DFT results

According to PBE, BiSF (P213, #198) has a volume of 22 Å³/atom.
According to r²SCAN+U, Sr2NiReO6 (I4/m) has a volume of 12 Å³/atom. In experiments on it, the volume is 12.17 Å³/atom (diffraction).
According to r²SCAN+U, cerium(III) phosphate (I41/a, #88) has a volume of 12 Å³/atom. Experiment gives CePO4 (P21/c) a volume of 12.45 Å³/atom (diffraction).
At the PBE level, AgCuF8 (C2/m, #12) shows a volume of 16 Å³/atom.
According to r²SCAN+U, Lu2Cr2O7 (I41/a, #88) has a volume of 11 Å³/atom.
According to r2SCAN, Mn2GeO6 (P42/mnm, #136) has a volume of 9 Å³/atom.
At the r²SCAN+rVV10 level, Rb2Be2O3 (R-3c, #167) shows a volume of 15 Å³/atom.
At the r²SCAN+U level, RbNaCr2O4 (R-3m) shows a volume of 12 Å³/atom.
At the HSE06 level, CsRbGeF6 (P312, #149) shows a volume of 23 Å³/atom.
According to PBE, SrSiO3 (P212121) has a volume of 15 Å³/atom. Measurements on SrSiO3 (C2/c) find a volume of 14.92 Å³/atom (293 K, diffraction).
According to r2SCAN, NiPd3Zn (I4mm, #107) has a volume of 14 Å³/atom.
According to HSEsol, SrZrN2 (R-3m, #166) has a volume of 14 Å³/atom.
At the r2SCAN level, Ra7Rh2O11 (I4/mmm) shows a volume of 18 Å³/atom.
According to r2SCAN, Na3Mn4Te6 (C2/m) has a volume of 30 Å³/atom.
At the r²SCAN+U level, Cs2NaFeF6 (P-3m1, #164) shows a volume of 19 Å³/atom. In the lab, Cs2NaFeF6 (R-3m) shows a volume of 17.28 Å³/atom (diffraction).
At the r²SCAN+U level, Mn2VF6 (R3, #146) shows a volume of 14 Å³/atom.